Simulation summary

AgAlSe₂ (space group P4̄m2); PBEsol+D3(BJ); volume per atom: 23.4 Å³/atom [measured: AgAlSe2 (I-42d): volume 23.83 Å³/atom (diffraction)]
AuCuGa2TeSe3 (space group Cm); PET-MAD-S 1.6+D3(BJ) (machine-learned potential); GH: 22.67 GPa; VRH-averaged elastic modulus E: 60.40 GPa; maximum zone-centre phonon frequency ω_max of the modelled cell: 247.3 cm^-1; ΔH_mix relative to AuCuGa₂Te₄ (I4̄2m) and AuCuGa₂Se₄ (I4̄2m): 5.383 meV per atom; isotropic Poisson ratio (VRH): 0.332; longitudinal wave velocity of the polycrystalline aggregate: 3.693 km s⁻¹
Ti₂WMoS₂Se₆ (space group Pmm2); revTPSS (remark: doubtful: it includes the strain energy of another functional's geometry); E_f: -0.82 eV atom⁻¹
Pb2CdS3 (space group Immm); HSE; computed min. direct gap: 1.772 eV